Q: What does HSE06 give for Ba₂CuZn (R3m)?
A: The theoretical E_gap is 0.0 eV.

Q: What does HSE06 give for K₂SCl₄Br₂ (I4/m)?
A: The theoretical E_gap is 2.6 eV.

Q: What does MGGAC give for ScCu₄P₂(112̄0) surface (R3̄m) (9.8 Å thick film)?
A: The theoretical E_gap is 0.0 eV.

Task: estimate the GW (G0W0 from PBEsol) result for Bi₂O₂Se (C2/c).
Answer: theoretical E_gap 1.7 eV

Q: What does HSE06 give for ordered CdTe₀.₇₅Se₀.₂₅ (Cm)?
A: The theoretical E_gap is 1.3 eV.

Q: What does PBEsol give for the (100) surface of Rh2In2Sn (P4/mbm) (7.1 Å film)?
A: The theoretical E_gap is 0.0 eV.

Q: What does vdW-DF-cx give for ordered Ca₃Sn₀.₅Si₀.₅O (Pmma)?
A: The theoretical E_gap is 0.0 eV.

Q: What does TM give for Sc₂TiB₆(101̄0) surface (P6/mmm) (13.9 Å thick film)?
A: The theoretical E_gap is 0.0 eV.

Task: estimate the HSE06 result for Sr₂Cu₂Zn(100) surface (Immm) (4.2 Å thick film).
Answer: theoretical E_gap 0.0 eV

Q: What does HSE06 give for PbAt₂ (Cmc2₁)?
A: The theoretical E_gap is 2.1 eV.

Q: What does HSEsol give for Ti₃Ni₂AgAl₁₅ (Cm)?
A: The theoretical E_gap is 0.0 eV.

Task: estimate the LDA result for an ultrathin sheet of 4H-AgI (P6₃mc) (4 monolayers).
Answer: theoretical E_gap 1.4 eV
Measurements on bulk AgI (cubic) find a band gap of 2.8 eV.

Q: What does HSE06 give for Pb5SnS4Se2 (P-3m1)?
A: The theoretical E_gap is 0.6 eV.

Task: estimate the r²SCAN result for KAcSeTe (R3m).
Answer: theoretical E_gap 2.4 eV

Task: estimate the r²SCAN result for Sr₅CaSeTe₅ (Cm).
Answer: theoretical E_gap 2.2 eV

Q: What does HSEsol+SOC give for a (001) film of Au2Cu3 (about 15 Å thick, with Ag for the outermost Au)?
A: The theoretical E_gap is 0.0 eV.

Q: What does HSE06 give for HfZrCN(100) surface (I4̄m2) (9.2 Å thick film)?
A: The theoretical E_gap is 0.0 eV.

Task: estimate the GW (G0W0 from r²SCAN) result for BaAlSiF(100) surface (P4/nmm) (8.4 Å thick film).
Answer: theoretical E_gap 1.1 eV

Q: What does r²SCAN give for AcHO₂ (P2₁)?
A: The theoretical E_gap is 4.0 eV.

Task: estimate the N12 result for CuMnGaSeS₂ (P1) (remark: not the ground state; doubtful: the gap is so narrow that the bands may be crossed or inverted).
Answer: theoretical E_gap 0.1 eV

Task: estimate the GAM result for Ir₅ZnAl₄ (P4/mmm).
Answer: theoretical E_gap 0.0 eV

Task: estimate the PBEsol+D3(BJ) result for AgScO2 (C2/m).
Answer: theoretical E_gap 2.2 eV
Experimentally, AgScO2 (R-3m) has an optical gap of 3.8 eV (powder, diffuse reflectance).

Q: What does PBEsol give for the (010) surface of Y3RhPd2InSn2 (Amm2) (6.6 Å film)?
A: The theoretical E_gap is 0.0 eV.

Q: What does HSE06 give for YNiF₅(110) surface (C2/c) (10.1 Å thick film) (remark: not the ground state)?
A: The theoretical E_gap is 5.5 eV.